Computed values

HgHBr [No. 1] was studied in rVV10, where its theoretical direct band gap equals 1.655 eV.
BeAl2SiN4 [I-42m] was studied in mBJ, where its theoretical direct band gap equals 4.941 eV.
Within SCAN+rVV10, SrLa2SnO6 [No. 146] is found to have a theoretical direct band gap of 4.468 eV.
Ga3P2Sb [No. 119] (+2.4% biaxial strain in the (001) plane) was studied in AM05, where its theoretical direct band gap equals 0.409 eV. In experiments on Ga3P2Sb (alloy, F-43m), the band gap is 1.7 eV (film, spectroscopic ellipsometry).